Crystal, Symmetry, System, lab value, Functional, Remark, Result
TaNbWMo, P4222, -, "TaNbWMo (alloy, Im-3m): Young's modulus = 220 GPa (296 K, static compression test)", PET-OMat-S (machine-learned potential), -, shear modulus (Hill average) 59.76 GPa; Young's modulus (Hill average) 164.7 GPa; highest zone-centre vibration of the computed cell 237.1 cm⁻¹; energy relative to the F-43m order -0.383 meV/atom; Poisson's ratio (Hill average) 0.378; longitudinal speed of sound in a polycrystal 4.747 km/s
CoPd7, "Fm-3m, No. 225", -, -, SevenNet-0 (machine-learned potential), -, shear modulus (Hill average) 46.87 GPa; Young's modulus (Hill average) 128.7 GPa; elastic constant C11 197.0 GPa; elastic constant C12 153.6 GPa; elastic constant C44 78.02 GPa; Poisson's ratio (Hill average) 0.372
Ca2ZnSO6, R-3, -, -, PBEsol, doubtful, shear modulus (Hill average) 48.91 GPa; Young's modulus (Hill average) 133.2 GPa; Poisson's ratio (Hill average) 0.361; longitudinal speed of sound in a polycrystal 7.062 km/s; transverse speed of sound in a polycrystal 3.292 km/s; elastic Debye temperature 511.1 K
Yb2PdPtSb2, "P-4m2, No. 115", -, -, r2SCAN, -, shear modulus (Hill average) 37.03 GPa; Young's modulus (Hill average) 97.51 GPa; elastic constant C11 137.7 GPa; elastic constant C12 65.90 GPa; elastic constant C13 62.42 GPa; elastic constant C33 140.5 GPa
Ca2Ir2Al, "Immm, No. 71", -, -, MACE-MPA-0 (machine-learned potential), -, shear modulus (Hill average) 40.33 GPa; Young's modulus (Hill average) 105.5 GPa; Poisson's ratio (Hill average) 0.308; longitudinal speed of sound in a polycrystal 4.294 km/s; transverse speed of sound in a polycrystal 2.263 km/s; elastic Debye temperature 274.2 K
Ni2AgAl5, "P2, No. 3", -, -, EAM (force field), -, shear modulus (Hill average) 39.02 GPa; Young's modulus (Hill average) 104.6 GPa; Poisson's ratio (Hill average) 0.341; longitudinal speed of sound in a polycrystal 5.781 km/s; transverse speed of sound in a polycrystal 2.842 km/s; elastic Debye temperature 381.2 K
CePtZn2, "Cmcm, No. 63", -, -, PET-OMat-S (machine-learned potential), -, shear modulus (Hill average) 26.86 GPa; Young's modulus (Hill average) 72.93 GPa; Poisson's ratio (Hill average) 0.357; longitudinal speed of sound in a polycrystal 3.464 km/s; transverse speed of sound in a polycrystal 1.631 km/s; elastic Debye temperature 204.3 K
LiHfRhSn, "F-43m, No. 216", -, -, MACE-MPA-0 (machine-learned potential), -, shear modulus (Hill average) 69.63 GPa; Young's modulus (Hill average) 180.0 GPa; elastic constant C11 198.4 GPa; elastic constant C12 117.5 GPa; elastic constant C44 100.2 GPa; Poisson's ratio (Hill average) 0.292
PbMg2As2O8, "R-3, No. 148", -, -, SevenNet-0 (machine-learned potential), -, shear modulus (Hill average) 33.82 GPa; Young's modulus (Hill average) 85.33 GPa; elastic constant C11 159.7 GPa; elastic constant C12 69.53 GPa; elastic constant C13 34.18 GPa; elastic constant C33 50.13 GPa
LiRhNiGa, "F-43m, No. 216", -, -, PET-OMat-S (machine-learned potential), -, shear modulus (Hill average) 66.02 GPa; Young's modulus (Hill average) 170.9 GPa; elastic constant C11 197.8 GPa; elastic constant C12 108.9 GPa; elastic constant C44 86.07 GPa; Poisson's ratio (Hill average) 0.294
AgGa2S3Br, "Cm, No. 8", on the lattice of AgGa2S3I, -, PET-MAD-S 1.6 (machine-learned potential), -, shear modulus (Hill average) 16.45 GPa; Young's modulus (Hill average) 41.93 GPa; Poisson's ratio (Hill average) 0.275; longitudinal speed of sound in a polycrystal 3.607 km/s; transverse speed of sound in a polycrystal 2.011 km/s; elastic Debye temperature 228.9 K
Ru11Si5, "Pm-3m, No. 221", -, -, r2SCAN, doubtful: the cell is unstable against strain in DFT, shear modulus (Hill average) 67.13 GPa; Young's modulus (Hill average) 186.2 GPa; elastic constant C11 312.0 GPa; elastic constant C12 257.0 GPa; elastic constant C44 120.1 GPa; Poisson's ratio (Hill average) 0.387
Fe10AlGa5, "Immm, No. 71", -, -, PET-OMat-S (machine-learned potential), -, shear modulus (Hill average) 53.69 GPa; Young's modulus (Hill average) 139.8 GPa; Poisson's ratio (Hill average) 0.302; longitudinal speed of sound in a polycrystal 4.937 km/s; transverse speed of sound in a polycrystal 2.628 km/s; elastic Debye temperature 377.0 K
BaCu2O3, "Cmmm, No. 65", -, -, MACE-MPA-0 (machine-learned potential), -, shear modulus (Hill average) 42.75 GPa; Young's modulus (Hill average) 109.6 GPa; highest zone-centre vibration of the computed cell 571.3 cm⁻¹; Poisson's ratio (Hill average) 0.282; longitudinal speed of sound in a polycrystal 5.031 km/s; transverse speed of sound in a polycrystal 2.772 km/s
NbNiCo2, P4/mmm, -, -, PET-OMat-S (machine-learned potential), -, shear modulus (Hill average) 109.2 GPa; Young's modulus (Hill average) 278.1 GPa; elastic constant C11 309.1 GPa; elastic constant C12 143.3 GPa; elastic constant C13 157.2 GPa; elastic constant C33 304.7 GPa
MgHgZn4Te6, "P3m1, No. 156", -, -, PET-OMat-S+D3(BJ) (machine-learned potential), -, shear modulus (Hill average) 16.95 GPa; Young's modulus (Hill average) 45.01 GPa; elastic constant C11 65.84 GPa; elastic constant C12 34.40 GPa; elastic constant C13 26.20 GPa; elastic constant C33 87.57 GPa
YScRh2Te2, "P-4m2, No. 115", -, -, PET-OMat-S (machine-learned potential), -, shear modulus (Hill average) 52.85 GPa; Young's modulus (Hill average) 134.2 GPa; elastic constant C11 171.6 GPa; elastic constant C12 57.30 GPa; elastic constant C13 63.45 GPa; elastic constant C33 161.3 GPa
Sr3PbO4, "Pm-3m, No. 221", -, -, MACE-MPA-0 (machine-learned potential), -, shear modulus (Hill average) 48.22 GPa; Young's modulus (Hill average) 121.8 GPa; elastic constant C11 154.1 GPa; elastic constant C12 51.71 GPa; elastic constant C44 46.34 GPa; Poisson's ratio (Hill average) 0.263
Ta2Pt9Ni, "P4/mmm, No. 123", -, -, SevenNet-0 (machine-learned potential), -, shear modulus (Hill average) 50.32 GPa; Young's modulus (Hill average) 141.0 GPa; elastic constant C11 292.5 GPa; elastic constant C12 219.5 GPa; elastic constant C13 210.6 GPa; elastic constant C33 273.4 GPa
FePd4Ni4, I4/mmm, -, -, EAM (force field), -, shear modulus (Hill average) 47.55 GPa; Young's modulus (Hill average) 129.6 GPa; elastic constant C11 233.6 GPa; elastic constant C12 93.70 GPa; elastic constant C13 143.1 GPa; elastic constant C33 187.4 GPa
altaite (PbTe), -, -, "shear modulus = 22.6 GPa, Young's modulus = 58 GPa, Poisson's ratio = 0.27 (cubic, polycrystal, 293 K), longitudinal speed of sound = 2.91 km/s (rock-salt, ultrasonic), transverse speed of sound = 1600 m/s, or 1.6 km/s (NaCl type)", LDA, -, shear modulus (Hill average) 29.86 GPa; Young's modulus (Hill average) 74.48 GPa; energy relative to the NiAs type structure -46.52 meV/atom; Poisson's ratio (Hill average) 0.247; longitudinal speed of sound in a polycrystal 3.211 km/s; transverse speed of sound in a polycrystal 1.861 km/s
Pb4BiSbBr2, P2/m, -, -, PET-OMat-S (machine-learned potential), -, shear modulus (Hill average) 11.24 GPa; Young's modulus (Hill average) 30.03 GPa; Poisson's ratio (Hill average) 0.336; longitudinal speed of sound in a polycrystal 2.422 km/s; transverse speed of sound in a polycrystal 1.203 km/s; elastic Debye temperature 122.6 K
Ti6AlSn, "Pmm2, No. 25", -, -, PET-OMAD-S (machine-learned potential), -, shear modulus (Hill average) 44.49 GPa; Young's modulus (Hill average) 117.9 GPa; Poisson's ratio (Hill average) 0.326; longitudinal speed of sound in a polycrystal 5.673 km/s; transverse speed of sound in a polycrystal 2.885 km/s; elastic Debye temperature 375.7 K
CoAu7Si2, "I4/mmm, No. 139", -, -, MACE-MPA-0 (machine-learned potential), -, shear modulus (Hill average) 23.48 GPa; Young's modulus (Hill average) 66.03 GPa; elastic constant C11 140.5 GPa; elastic constant C12 97.63 GPa; elastic constant C13 107.9 GPa; elastic constant C33 151.2 GPa
C6H12Cl2HgN4S3, "P-1, No. 2", -, -, SevenNet-0+D3(BJ) (machine-learned potential), -, shear modulus (Hill average) 5.63 GPa; Young's modulus (Hill average) 15.26 GPa; Poisson's ratio (Hill average) 0.355
Ba2AlBiO6, "Fm-3m, No. 225", -, -, PBEsol, -, shear modulus (Hill average) 91.47 GPa; Young's modulus (Hill average) 225.2 GPa; elastic constant C11 237.9 GPa; elastic constant C12 90.41 GPa; elastic constant C44 105.6 GPa; Poisson's ratio (Hill average) 0.231
Ag2ZnS2, "P21/c, No. 14", -, -, PET-OMAD-S (machine-learned potential), -, shear modulus (Hill average) 10.17 GPa; Young's modulus (Hill average) 29.21 GPa; Poisson's ratio (Hill average) 0.436; longitudinal speed of sound in a polycrystal 3.805 km/s; transverse speed of sound in a polycrystal 1.279 km/s; elastic Debye temperature 164.0 K
BaZnGa2Ge, "I-4m2, No. 119", -, -, PET-MAD-S 1.6 (machine-learned potential), -, shear modulus (Hill average) 28.12 GPa; Young's modulus (Hill average) 71.57 GPa; elastic constant C11 75.93 GPa; elastic constant C12 42.53 GPa; elastic constant C13 37.00 GPa; elastic constant C33 87.21 GPa
Mg2AlTaO6, R3, on the lattice of Mg2ScTaO6, -, MACE-MPA-0 (machine-learned potential), -, shear modulus (Hill average) 31.90 GPa; Young's modulus (Hill average) 86.32 GPa; elastic constant C11 226.4 GPa; elastic constant C12 77.15 GPa; elastic constant C13 26.17 GPa; elastic constant C33 184.9 GPa
NiMg3, "Pm-3m, No. 221", -, -, PET-OMat-S (machine-learned potential), -, shear modulus (Hill average) 26.59 GPa; Young's modulus (Hill average) 69.71 GPa; elastic constant C11 72.43 GPa; elastic constant C12 55.90 GPa; elastic constant C44 55.01 GPa; Poisson's ratio (Hill average) 0.311
Ti6W5Al, "Immm, No. 71", -, -, SevenNet-l3i5 (machine-learned potential), -, shear modulus (Hill average) 46.55 GPa; Young's modulus (Hill average) 129.0 GPa; Poisson's ratio (Hill average) 0.385; longitudinal speed of sound in a polycrystal 4.839 km/s; transverse speed of sound in a polycrystal 2.091 km/s; elastic Debye temperature 278.9 K
Ba3TaTi2O9, "P-3m1, No. 164", -, -, MACE-MPA-0 (machine-learned potential), -, shear modulus (Hill average) 90.57 GPa; Young's modulus (Hill average) 227.8 GPa; elastic constant C11 282.9 GPa; elastic constant C12 97.68 GPa; elastic constant C13 88.25 GPa; elastic constant C33 293.6 GPa